Q: What does GFN1-xTB (tight binding) give for N1 Ti1 (under uniaxial strain of +1% in the [001] direction, other dimensions fixed)?
A: The E$_{strained}$ − E$_{unstrained}$ is 1.526 meV atom⁻¹ and the stress along the uniaxial loading direction (positive for tension) is 3.536 GPa.

Task: estimate the PBE result for ZnTiWO6 (space group Cm) (+2% uniaxial strain along [100]) (remark: doubtful).
Answer: hole effective mass (harmonic mean over directions) 1.743 m₀

Q: What does LDA+U give for Cu1 F2 (space group Pbca) (under uniaxial strain of -0.5% in the [100] direction)?
A: The total magnetic moment per atom is 0.00 Bohr magnetons per atom.

Q: What does PBEsol give for Pb5CdSe6 (space group C2/m)?
A: The formation energy per atom is -0.52 eV atom⁻¹.

Task: estimate the PBEsol result for Cu (remark: doubtful).
Answer: longitudinal wave velocity of the polycrystalline aggregate 5.237 km/s, v$_t$ (polycrystal) 2.570 km/s and Debye temperature Θ$_D$ from the average sound velocity 383.7 K
In experiments on it, the longitudinal speed of sound is 5.01 km/s (approximate), the transverse speed of sound is 2325 m/s (298 K, annealed) and the Debye temperature is 345 K (0 K, from elastic constants).

Q: What does rev-vdW-DF2 give for MgSnO2 (space group P4mm)?
A: The volume per atom is 18.0 Å^3/atom.

Q: What does PBEsol give for ordered In$_{0.5}$Ga$_{0.5}$N (space group P$\bar{4}$m2) (under uniaxial strain of +1% in the [110] direction)?
A: The average lateral strain is -0.376 %.

Q: What does PET-MAD-S 1.6 (machine-learned potential) give for Ti2CN (space group R-3m)?
A: The formation energy per atom is -1.57 eV atom⁻¹.

Task: estimate the PET-OMat-S (machine-learned potential) result for Cu1 Pd3 Sn4 (space group P$\bar{3}$m1).
Answer: shear modulus (VRH average) 19.80 GPa, isotropic Young's modulus in the Voigt–Reuss–Hill (VRH) scheme 55.27 GPa, elastic constant C$_{11}$ 95.85 GPa, elastic constant C$_{12}$ 80.02 GPa, elastic constant C$_{13}$ 82.41 GPa and elastic constant C$_{33}$ 128.1 GPa

Task: estimate the r2SCAN result for BaCaTi2O6 (space group R3m).
Answer: formation energy per atom -3.38 eV atom⁻¹

Q: What does PBEsol give for Cs-I ((111) biaxial strain, ε = -3%)?
A: The volume per atom is 104.8 Å^3/atom.
In experiments on unstrained Cs (Im-3m), the volume is 110.45 Å³/atom (5 K, diffraction).

Q: What does PBE give for cubic perovskite CsSnF$_3$?
A: The calculated E$_{gap}$ is 1.42 eV.

Q: What does LDA give for Si2 Sn1 (space group P3m1)?
A: The volume per atom is 23.7 Å^3/atom.

Q: What does PBEsol give for Be2 S3 Se2 Zn3 (space group R3m)?
A: The formation energy per atom is -0.78 eV atom⁻¹.

Task: estimate the PET-MAD-S 1.6 (machine-learned potential) result for Al2 Cu1 (space group I4/mmm) (under uniaxial strain of +2% in the [100] direction).
Answer: E$_{strained}$ − E$_{unstrained}$ 1.943 meV atom⁻¹ and stress along the uniaxial loading direction (positive for tension) 2.142 GPa

Q: What does r2SCAN give for a sheet of Nb5S8 (remark: doubtful)?
A: The density of states within about 0.2 eV of the Fermi energy is 0.324 states/eV per atom.